Ti4SiSb2 in I4/mcm, no. 140 by PBE → calculated Eg 0.0 eV
VMoO5 in P4/n, bands: r2scan by r²SCAN → frontier d bandwidth Wd 1.22 eV, maximum hopping amplitude t_max of the frontier d bands 0.143 eV, dimensionality of the network of ions linked by large transfer integrals 2, on-site energy spread within the frontier d manifold 0.00 eV
Li9BN4 in C2/m, no. 12 by derived from the RPA on formation and cohesion (on PBEsol's orbitals) → formation energy per nitrogen atom in the random phase approximation -2.09 eV
silver bismuth tetraiodide (AgBiI4) in P2/m, no. 10 by HSE06 → calculated smallest direct band-gap energy Eg,dir 1.89 eV; vs observed: AgBiI4 (alloy, Fd-3m): smallest direct gap 1.8 eV (film, UV-vis absorption)